With GFN1-xTB (tight binding), we obtain for hexagonal-diamond germanium (P6₃/mmc, #194) (at 3 GPa) a volume of 23.4 Å³ per atom. When Ge (Fd-3m) at ambient pressure is measured, the volume is 22.64 Å³/atom (298 K, diffraction).
With DFT (PBE), we obtain for Si2CGe (P3m1) (-1.5% biaxial strain in the (0001) plane) a strain normal to the (0001) plane of 0.557 %.
With PBE+U, we obtain for Mn₆O₁₁F (Amm2, #38) an energy of formation of -1.86 eV per atom.
Calculations on otavite (CdCO3) (R-3c) with GW (G0W0 from PBE) yield a theoretical smallest direct gap of 5.528 eV.
Calculations on iron germanium sulfide (Fe₂GeS₄) (Fd3̄m, #227) (biaxial ε_∥ = -0.8%, (001) plane) with DFT (PBEsol) yield a volume of 15.8 Å³ per atom.
With revTPSS, we obtain for CsTlF₃ (Fm3̄m, #225) a theoretical band gap of 2.30 eV.
With EAM (force field), we obtain for B2 TiPd (Pm3̄m, #221) a volume of 16.8 Å³ per atom. When TiPd (Pm-3m) is measured, the volume is 16.08 Å³/atom (diffraction).
With PBE0@PBE, we obtain for B₃PAs₂ (Imm2, #44) a theoretical band gap of 2.48 eV.
With DFT (PBEsol), we obtain for face-centered cubic titanium a density of states within about 0.2 eV of the Fermi level of 1.647 states/eV per atom, a mean Fermi velocity of 3.575 10⁵ m/s, a shear modulus (Hill average) of 37.25 GPa, a Young's modulus (Hill average) of 100.8 GPa, an elastic constant C11 of 140.1 GPa and an elastic constant C12 of 101.6 GPa. As measured, Ti (P63/mmc) has a Young's modulus of 120 GPa (polycrystal, 99.4 wt.% purity). As measured, Ti (alpha, hcp, P63/mmc) has a shear modulus of 44 GPa (commercially pure).
Calculations on Pb₂SnTiSe₆ (Pmm2, #25) with DFT (PBE) yield a density of 5.724 g/cm³, a mean distance to the nearest neighbour of 2.603 Å, a lattice constant a of 4.656 Å, a lattice constant b of 10.45 Å, a lattice constant c of 6.288 Å and a mean distance from the Se site to its first shell of neighbours of 2.689 Å.
With DFT (PBEsol), we obtain for TiMoCo4 (F-43m) (+0.5% uniaxial strain along [111]) a volume of 11.7 Å³ per atom.
Calculations on In₃GaAl₂P₆ (P3m1, #156) (shear strain of +2.25% between the [112̄0] and [0001] directions) with DFT (PBEsol) yield a hole mass (harmonic mean over directions) of 0.247 m_e, an energy relative to the unstrained cell of 1.209 meV/atom and a shear stress of 0.756 GPa.
Calculations on B1 cesium iodide (biaxially strained by +3% in the (001) plane, cell otherwise fixed) with GW (G0W0 from PBE) yield a theoretical smallest direct gap of 5.868 eV. In the lab, unstrained CsI (Pm-3m) shows a band gap of 6.2 eV.
With HSE06 hybrid DFT, we obtain for a 2D sheet of GeBi₂S₂Te₂ (in-plane uniaxial ε = +0.8%, ⊥ shortest lattice translation) a theoretical smallest direct gap of 1.583 eV.
With AM05, we obtain for diniobium carbide (Nb₂C) (P3̄m1, #164) (remark: doubtful: it includes the strain energy of another functional's geometry) an energy of formation of -0.56 eV per atom. In the lab, Nb2C (phase not stated) shows a formation enthalpy of -190 kJ/mol (298 K).
With MACE-MPA-0 (machine-learned potential), we obtain for hcp Cd (P63/mmc) (-1% biaxial strain in the (0001) plane) a lowest optical phonon at the zone centre (negative if imaginary) of 29.59 cm⁻¹.
With DFT (PBEsol), we obtain for Y₄As₂Te₃ (P6̄m2, #187) a volume of 30.2 Å³ per atom.
With PET-MAD-S 1.6+D3(BJ) (machine-learned potential), we obtain for In₂Al₂P₃Sb (Amm2, #38) (Imm2 ordering) an energy of formation of -0.38 eV per atom.
Calculations on Si₃CO₈ (C2, #5) with r2SCAN meta-GGA yield a mean electron mass of 0.52 electron masses.
With MACE-MPA-0 (machine-learned potential), we obtain for Pb2Zn2S3Se (P3m1) a volume of 28.0 Å³ per atom.
Calculations on Ta₅TiC₆ (C2/m, #12) (biaxial ε_∥ = +2.4%, (001) plane) with DFT (PBE) yield a density of states within about 0.4 eV of the Fermi level of 0.313 states/eV per atom.
Calculations on TaRu (P4/mmm) (started as P4/mmm) with DFT (PBEsol) yield an energy of formation of -0.28 eV per atom.
With SevenNet-l3i5+D3(BJ) (machine-learned potential), we obtain for GaAlAsSb (R3m, #160) (remark: without LO-TO splitting) a top optical phonon of 312 cm⁻¹.
Calculations on ordered FeSn₀.₂₅Si₀.₇₅ (R3, #146) (uniaxial strain ∥ [0001]: -0.5%) with DFT (PBE) yield a mean transverse strain of 0.140 %.